DFT results

Task: estimate the PBEsol result for the (110) surface of orthorhombic B2 Co1 Fe1 Ni2 in Fmm2, No. 42 (3.6 Å film).
Answer: surface formation energy 2.78 J/m^2

Q: What does LDA give for the (11-20) surface of IrPtAu2 in P-6m2 (6.9 Å film)?
A: The surface formation energy is 1.85 J/m^2.

Task: estimate the revPBE result for a (111) film of Ag (about 12 Å thick, with Cu for the outermost Ag).
Answer: calculated VBM–CBM gap 0.00 eV

Task: estimate the r²SCAN result for the (11-20) surface of trigonal Ge1 Se1 Sn2 Te2 in P3m1, No. 156 (8.5 Å film).
Answer: surface formation energy 0.22 J/m^2

Task: estimate the PET-OMat-S (machine-learned potential) result for the (11-20) surface of hexagonal Mo1 Ru1 in P-6m2, No. 187 (4.2 Å film).
Answer: surface formation energy 2.50 J/m^2

Task: estimate the PBE result for the (11-20) surface of rhombohedral C1 Ge1 Si1 Sn1 in R3m, No. 160 (3.8 Å film).
Answer: ionization potential 4.85 eV

Task: estimate the r²SCAN result for the (101) surface of θ-Al2Cu in I4/mcm (3.8 Å film).
Answer: work function Φ 4.59 eV

Q: What does PET-MAD-S 1.6 (machine-learned potential) give for the (11-20) surface of trigonal Cu1 In1 Se2 in P3m1, No. 156 (8.1 Å film)?
A: The surface formation energy is 0.33 J/m^2.

Task: estimate the PBE result for the (0001) surface of ScZn3 in P63/mmc (8.6 Å film) (remark: doubtful: it includes the strain energy of another functional's geometry).
Answer: surface formation energy 0.99 J/m^2

Task: estimate the r²SCAN result for the (0001) surface of hexagonal Ge2 Nb1 in P6_222, No. 180 (11.4 Å film).
Answer: density of states N(E) averaged over approximately EF ± 0.2 eV 0.724 states/eV per atom

Q: What does r²SCAN give for a sheet of tetragonal Co1 I2 Pd5 in I4/mmm, No. 139 (2 layers) (remark: doubtful: the cells may be in different spin or electronic states, so their differences needn't come from the stated change)?
A: The net magnetization is 0.49 μ_B/atom.

Task: estimate the HSE03 result for a neutral Ge vacancy (site 2 of 2) in HfGe2SiO8 in P2 (24-atom cell).
Answer: calculated largest spacing between adjacent energy levels near the Fermi level 2.252 eV, calculated E_gap (HOMO-LUMO) 0.191 eV, cell spin magnetic moment 4 μB and largest atomic spin magnetic moment 0.704 μB

Task: estimate the PBE+D4 result for a neutral Te vacancy (site 3 of 5) in BiSb3SeTe5 in Cm (30-atom cell, from the pure elements) (remark: doubtful: it includes the strain energy of another functional's geometry).
Answer: E_form 1.44 eV

Task: estimate the PBE result for the (11-20) surface of AlB2-type TiB2 in P6/mmm, No. 191 (6.0 Å film).
Answer: density of states N(E) averaged over approximately EF ± 0.2 eV 0.453 states/eV per atom

Q: What does HSE06@PBE give for the (10-10) surface of 6H-ZnS (11.1 Å film)?
A: The calculated direct band gap is 1.995 eV.
Experiment gives bulk ZnS (6H, P63mc) a band gap of 3.84 eV.

Task: estimate the MACE-MPA-0 (machine-learned potential) result for trigonal Cd1 Mg1 O4 Zn2 in P3m1, No. 156.
Answer: cell volume per atom 13.4 Å^3/atom

Q: What does r²SCAN give for the (10-10) surface of hexagonal Ru3 Si2 V1 Zr3 in P-62m, No. 189 (22.9 Å film)?
A: The density of states N(E) averaged over approximately EF ± 0.2 eV is 0.675 states/eV per atom.

Q: What does PBEsol give for v_Rb⁰ in tetragonal Cu4 Rb1 S3 in P4/mmm, No. 123 (32-atom cell)?
A: The average nearest-neighbor outward relaxation at the defect site is 0.000 Å and the largest atomic shift in the host crystal is 0.036 Å.

Q: What does rev-vdW-DF2 give for monoclinic N4 Nb2 Ti1 Zr1 in C2/m, No. 12?
A: The density of states N(E) averaged over approximately EF ± 0.2 eV is 0.346 states/eV per atom.

Q: What does LDA give for v_O⁰ (site 1 of 4) in orthorhombic Cd1 Mg2 O4 Zn1 in Pmm2, No. 25 (32-atom cell, from the pure elements) (remark: doubtful: it includes the strain energy of another functional's geometry)?
A: The E_form is 5.32 eV.

Task: estimate the PBE result for a (001) film of AgCuSn (about 13 Å thick).
Answer: density of states N(E) averaged over approximately EF ± 0.2 eV 0.453 states/eV per atom

Task: estimate the r²SCAN result for monoclinic Cu1 Hf2 in C2/m, No. 12.
Answer: calculated VBM–CBM gap 0.00 eV

Q: What does PBE give for v_Ti⁰ (site 4 of 5) in monoclinic Ni1 Si8 Ti7 in Cm, No. 8 (32-atom cell, from the pure elements)?
A: The E_form is 2.99 eV.

Task: estimate the PBE result for Y_Cu in trigonal Cu1 O2 Zn1 in P3m1, No. 156 (25% Y) (remark: doubtful).
Answer: density of states N(E) averaged over approximately EF ± 0.4 eV 0.503 states/eV per atom

Task: estimate the PBE result for the (11-20) surface of rhombohedral Al1 As3 Ga4 P2 in R3m, No. 160 (3.9 Å film).
Answer: electron affinity (EA) 3.54 eV

Task: estimate the PET-OMAD-S (machine-learned potential) result for the (001) surface of cubic NbC (11.1 Å film).
Answer: surface formation energy 1.45 J/m^2
Experiment gives NbC (Fm-3m) a mean surface energy of 2.35 J/m².

Task: estimate the PBE result for the (100) surface of Li4AgCl5 in I4/mmm (7.5 Å film).
Answer: mean nearest-neighbour (NN) spacing 2.343 Å, z_max − z_min of the slab's atomic positions 8.296 Å and minimum distance between any two atoms 2.246 Å

Task: estimate the r²SCAN result for monoclinic O7 Sc1 Si2 Y1 in C2, No. 5.
Answer: cell volume per atom 12.2 Å^3/atom

Q: What does PBE+D3(BJ) give for a sheet of monoclinic Hf1 S1 Se1 in P2_1/m, No. 11 (2 layers)?
A: The electron affinity (EA) is 5.10 eV.

Task: estimate the PBE result for the (100) surface of orthorhombic O4 Ta1 V1 in Cmmm, No. 65 (13.2 Å film).
Answer: surface formation energy 0.85 J/m^2

Q: What does r²SCAN give for cuprite (Cu2O)?
A: The cell volume per atom is 12.9 Å^3/atom.
In experiments on Cu2O (Pn-3m), the volume is 12.96 Å³/atom (diffraction).

Task: estimate the LDA result for a (110) film of InAs (about 9 Å thick, with Sb for the outermost As).
Answer: electron affinity (EA) 4.25 eV